Calculated properties

According to DFT-PBE, monoclinic Li2CO3 ((100) biaxial strain, ε = -1.5%) (remark: without LO-TO splitting) has a highest Γ-point phonon frequency of 1457 cm-1. As measured, unstrained Li2CO3 (C2/c) has a highest zone-centre phonon of 1468 cm⁻¹ (powder, ATR infrared spectroscopy). According to PET-OMAD-S (machine-learned potential), ordered In0.4Ga0.4Al0.2N (I-4m2) has a formation enthalpy of -0.50 eV atom⁻¹. At the PBE+D3(BJ) level, LaInGa (P-6m2) ((10-10) biaxial strain, ε = +1.5%) shows a density of electronic states g(E) within roughly 0.2 eV on either side of the Fermi level of 0.510 states/eV per atom and a mean magnitude of the group velocity on the Fermi surface of 5.457 10⁵ m/s. According to DFT-PBEsol, Au3Zn (Pm-3m) has a mean atomic volume of 16.3 A^3/atom. In the lab, Au3Zn (Cmce) shows a volume of 16.26 Å³/atom (diffraction). At the DFT-PBE level, HfZrO4 (Pc) (+1.6% uniaxial strain along [010]) shows a mean atomic volume of 11.5 A^3/atom. According to PET-OMat-S (machine-learned potential), Tl2CrMnCl6 (P4/mmm) has a formation enthalpy of -1.19 eV atom⁻¹. At the PBE+D3(BJ) level, ordered MoSe1.5Te0.5 (P3m1) (ε_[11-20] = -1%, uniaxial) shows a total energy per atom referenced to zero strain of 1.089 meV/atom and a uniaxial normal stress (compression negative) of -1.697 GPa. At the DFT (LDA) level, Cu2TlSe2O10 (C2/m) (-3% biaxial strain in the (001) plane) shows a mean atomic volume of 13.0 A^3/atom. At the DFT-PBE level, NiPt (R-3m) shows a magnetization M of 0.50 Bohr magnetons per atom. In experiments on NiPt (disordered, Fm-3m), the saturation moment per atom is 0.25 μB (disordered, vibrating sample magnetometer). At the DFT-PBE level, ScTa (P-3m1) shows a density of electronic states g(E) within roughly 0.2 eV on either side of the Fermi level of 1.246 states/eV per atom and a mean magnitude of the group velocity on the Fermi surface of 2.168 10⁵ m/s. At the PET-OMat-S (machine-learned potential) level, VCrSe2 (C2/m) (ε_[010] = +1.2%, uniaxial) shows a mean atomic volume of 17.9 A^3/atom. At the DFT-r2SCAN level, ε-W2C ((0001) biaxial strain, ε = +3%) shows a mean atomic volume of 12.9 A^3/atom. According to MACE-MPA-0 (machine-learned potential), Ca2FeH6 (Fm-3m) has a formation enthalpy of -0.60 eV atom⁻¹. According to PET-OMat-S+D3(BJ) (machine-learned potential), ordered BaZr0.5Ti0.5O3 (P4/mmm) (ε_[110] = +3%, uniaxial) has a mean atomic volume of 14.2 A^3/atom. At the DFT-PBE level, AgHgIn6 (P-6m2) shows a calculated electronic band gap of 0.00 eV. At the PET-MAD-S 1.6 (machine-learned potential) level, ordered ZnSe0.4Te0.6 (R3m) shows a formation enthalpy of -0.68 eV atom⁻¹.